Simulation summary

Hf2PbC (space group P63/mmc) by r2SCAN+SOC => V/N 17.8 Å³/atom
divanadium carbide (V$_2$C) (space group R$\bar{3}$m), using the Mo$_2$C cell parameters by DFT-PBEsol => (ρλ)_ab 16.96 10⁻¹⁶ Ω m², ρλ along the c-axis 11.23 10⁻¹⁶ Ω m²
BiGaWO6 (space group P312) by DFT-PBEsol => bulk elastic modulus 144 GPa
MnPbO$_3$ (space group R$\bar{3}$) by mBEEF (remark: doubtful: it includes the strain energy of another functional's geometry) => heat of formation -1.81 eV atom⁻¹
MgScZnNi (space group F$\bar{4}$3m) by DFT-r2SCAN (remark: without LO-TO splitting) => top zone-centre optical mode 282 cm⁻¹
BiTiO$_3$ (space group R$\bar{3}$c) by vdW-DF-cx => average DOS within approximately ±0.2 eV of the Fermi level 0.438 states/eV per atom
NbWSiC3 (space group P3m1), +1.6% biaxial strain in the (10-10) plane, other dimensions held by DFT-r2SCAN => mean nearest-neighbour distance 1.996 Å, minimum first-shell coordination distance d$_{min}$ of Nb 2.068 Å, longest Nb bond length in the first coordination shell 2.128 Å
nickel monoaluminide (NiAl) (space group P2$_1$3) by PBEsol+DMFT => largest persistent d-electron local moment in the paramagnet 0.028 Bohr magnetons, largest instantaneous d-electron local moment 0.949 Bohr magnetons, mass enhancement m*/m 1.158
HgCdC4N4S4 (space group I-4), on the lattice of HgZnC4N4S4 by DFT-HSE06 => theoretical lowest direct bandgap 3.758 eV [measured: unstrained HgCdC4N4S4 (I-4): band gap 3.27 eV]
Pt4S7Te (space group R3m) by M11-L => electron effective mass m* 0.37 m_e
La$_2$GeMoO$_8$ (space group I$\bar{4}$), (001) biaxial strain, ε = +1.6% by DFT-PBEsol => V/N 13.6 Å³/atom
Ba2Ga4SeS3Te4 (space group Pm) by DFT-r2SCAN => heat of formation -1.14 eV atom⁻¹
Sr$_4$Te$_2$Br$_3$Cl (space group Cm) by HSE06+D3(BJ) => bulk elastic modulus 33 GPa
In$_3$GaS$_4$Te$_2$ (space group Cm) by optPBE-vdW => electron effective mass m* 0.22 m_e
antiperovskite Co$_3$InN by DFT-r2SCAN (remark: without LO-TO splitting) => top zone-centre optical mode 547 cm⁻¹
Rb$_2$PbCd$_2$S$_4$ (space group C2/m) by PET-MAD-S 1.6 (machine-learned potential) (remark: without LO-TO splitting) => top zone-centre optical mode 289 cm⁻¹